First-principles data

DFT (LDA) run on lanthanum cobalt oxide in Imma, #74, -4.5% biaxial strain in (010), no Poisson relaxation finished: net spin moment = 0.21 Bohr magnetons per atom [observed: LaCoO3 (phase not stated): saturation moment per atom 0.12 μB (10 K, tensile-strained epitaxial film on LSAT(110), magnetization curve)]
DFT (r2SCAN) run on CoScBO₄ in Pmc2₁, #26 finished: net spin moment = 0.00 Bohr magnetons per atom
hybrid DFT (HSE06) run on Ru₂SrBaO₆ in Amm2, #38 (remark: doubtful) finished: net spin moment = 0.40 Bohr magnetons per atom
r2SCAN+rVV10 run on SnBi₂NiO₆ in Cm, #8 (remark: not the ground state) finished: net spin moment = 0.20 Bohr magnetons per atom
DFT (r2SCAN) run on Cr₂SrAs₂ in I4/mmm, #139, +3.6% [001] uniaxial strain, lateral dimensions fixed (remark: doubtful: it relaxed to a cell whose proportions differ from the given one's by over 8%) finished: net spin moment = 0.00 Bohr magnetons per atom
DFT (PBE) run on MoLi₄O₄ in I4/m, #87 finished: net spin moment = 0.07 Bohr magnetons per atom
DFT (PBE) run on holmium in P6₃/mmc, #194 finished: net spin moment = 3.66 Bohr magnetons per atom [observed: saturation moment per atom 10.34 μB (magnetization)]
DFT (PBEsol) run on FeMnCr₄B₄ in P4/m, #83 finished: net spin moment = 0.30 Bohr magnetons per atom
LDA (VWN) run on VHfS₄ in P2₁/m, #11 finished: net spin moment = 0.17 Bohr magnetons per atom
DFT (PBEsol) run on Ru₂Co₂GeSi₃ in Pm, #6 finished: net spin moment = 0.13 Bohr magnetons per atom
WC run on NiCoFe in P2/m, #10, -0.8% uniaxial deformation along [001] finished: net spin moment = 1.63 Bohr magnetons per atom [observed: unstrained Fe0.3333Co0.3333Ni0.3333 (alloy, Fm-3m): saturation moment per atom 1.7 μB (5 K, SQUID magnetometry)]
PBE+U run on CrZrPb₂O₆ in Pmm2, #25 finished: net spin moment = 0.00 Bohr magnetons per atom